First-principles data

At the PBEsol level, MgZnCd2O4 in Cmc21 (-2.4% biaxial strain in the (010) plane) shows an energy relative to the unstrained cell of 6.045 meV/atom and a mean in-plane stress, positive in tension of -2.730 GPa.

At the SevenNet-l3i5 (machine-learned potential) level, CuMnO$_{2}$ in C2/m (-1.5% uniaxial deformation along [010]) shows an energy relative to the unstrained cell of 1.325 meV/atom and a uniaxial stress, positive in tension of -2.353 GPa.

According to PBEsol, NiAs-type cobalt arsenide has a bulk modulus of 185 GPa. Measurements on CoAs (MnP-type orthorhombic, Pnma) find a bulk modulus of 123 GPa (high-pressure diffraction).

At the PBEsol+D3 level, Zn2Al3 in C2/m (+2% biaxial strain in the (100) plane) shows a density of states within about 0.2 eV of the Fermi level of 0.356 states/eV per atom.

According to PBE, alpha-sodium manganese dioxide in C2/m (remark: not the ground state) has a lowest optical phonon at the zone centre (negative if imaginary) of 148.9 cm⁻¹.

At the PET-OMAD-S (machine-learned potential) level, Nb4C3Hf in P63/mmc shows a volume of 13 Å³/atom.

According to rev-vdW-DF2, AgBSi in P6$_{3}$/mmc has a density of states within about 0.2 eV of the Fermi level of 0.144 states/eV per atom.

According to r2SCAN, Li$_{2}$NbO$_{6}$V in R3 has a volume of 10 Å³/atom.

At the r2SCAN level, alpha-germanium(IV) nitride shows a static dielectric constant of 9. As measured, Ge3N4 (amorphous) has a static permittivity of 8 (CVD film).

According to PBE, C$_{2}$N$_{2}$Nb$_{3}$Ta in Cm (+1% uniaxial deformation along [010]) has a density of states within about 0.2 eV of the Fermi level of 0.422 states/eV per atom.

At the PBE level, CMoSiW in P3m1 (under biaxial strain of -2% in the (0001) plane) shows a density of states within about 0.2 eV of the Fermi level of 0.401 states/eV per atom, a mean Fermi velocity of 4.167 10⁵ m/s, an energy relative to the unstrained cell of 16.26 meV/atom and a mean in-plane stress, positive in tension of -10.21 GPa.

According to LDA, B$_{5}$InN$_{6}$ in P$\bar{6}$m2 (remark: doubtful) has a density of states within about 0.4 eV of the Fermi level of 0.069 states/eV per atom.

At the PBE level, HfOs$_{2}$ Laves phase (uniaxial ε_[11$\bar{2}$0] = +1.5%, ε$_{⊥}$ = 0) shows a density of states within about 0.4 eV of the Fermi level of 0.917 states/eV per atom, an energy relative to the unstrained cell of 4.969 meV/atom and a uniaxial stress, positive in tension of 6.029 GPa.

According to PBE0@PBE, In2AlGaN4 in Pmm2 has a calculated band gap of 1.9 eV.

According to LDA, As$_{2}$PbS$_{2}$Te$_{2}$ in R$\bar{3}$m has a shear modulus (Hill average) of 30.57 GPa, a Young's modulus (Hill average) of 76.45 GPa, an elastic constant C11 of 111.5 GPa, an elastic constant C12 of 27.80 GPa and an elastic constant C13 of 34.19 GPa.

At the PBE+U level, CsMgVF6 in Imma shows a largest spin moment on one atom of 1.900 μB.

According to SCAN, wurtzite GeSi in P6$_{3}$mc has a calculated band gap of 0.7 eV. In experiments on Si0.5Ge0.5 (alloy, amorphous), the optical gap is 1.43 eV (film, hydrogenated a-Si,Ge:H, about 50 at.% Ge, magnetron sputtered, Tauc plot).

At the rev-vdW-DF2 level, GeSb$_{2}$Se$_{2}$Te$_{2}$ in R3m (under biaxial strain of +0.8% in the (0001) plane) (remark: doubtful: the gap is so narrow that the bands may be crossed or inverted) shows a calculated band gap of 0.1 eV.

According to PBEsol, AlAsCa$_{2}$Cd$_{2}$ in P$\bar{6}$ (under biaxial strain of -1% in the (0001) plane) has a volume of 23 Å³/atom.

At the PBE+rVV10L level, Se$_{2}$Te$_{2}$TiW in P3m1 shows a formation energy of -0.5 eV/atom.

According to PET-OMat-S (machine-learned potential), Pt3Al in Pm-3m (-0.8% biaxial strain in the (001) plane) has a volume of 15 Å³/atom.

According to GFN1-xTB (tight binding), Mo$_{3}$S$_{8}$Ti in P$\bar{6}$m2 (under biaxial strain of -1% in the (0001) plane) (remark: doubtful: it relaxed to a cell whose proportions differ from the given one's by over 8%) has a calculated smallest direct gap of 0.598 eV.

At the PBE level, C$_{3}$Si$_{2}$Sn in P3m1 shows a lowest optical phonon at the zone centre (negative if imaginary) of 131.2 cm⁻¹.

According to PET-OMAD-S (machine-learned potential), Ga$_{4}$In$_{4}$SSe$_{6}$Te in Amm2 (+1% uniaxial deformation along [010]) has a volume of 25 Å³/atom.